[DFT-r2SCAN] IrZrSb (F-43m, #216), spin-restricted: mean atomic volume = 21.1 Å³/atom
[DFT-r2SCAN] Ga2In2MgO7 (P6_3mc, #186): mean atomic volume = 11.6 Å³/atom
[DFT-PBE] breithauptite (NiSb) (P63/mmc): mean atomic volume = 17.6 Å³/atom [lab value: volume 17.28 Å³/atom (diffraction)]
[DFT-r2SCAN] HoRu3B2 (P6/mmm): mean atomic volume = 13.0 Å³/atom [lab value: volume 13.01 Å³/atom (diffraction)]
[r2SCAN+rVV10] Ca4SbI5 (C2/m), no spin: mean atomic volume = 37.8 Å³/atom
[DFT-PBEsol] Fe2TbSi2 (I4/mmm, #139): mean atomic volume = 14.5 Å³/atom
[DFT-r2SCAN] Pb8O13As2 (C2/m, #12): mean atomic volume = 18.1 Å³/atom [lab value: volume 17.71 Å³/atom (diffraction)]
[DFT-r2SCAN] Ac2BiTe (Fd-3m): mean atomic volume = 39.5 Å³/atom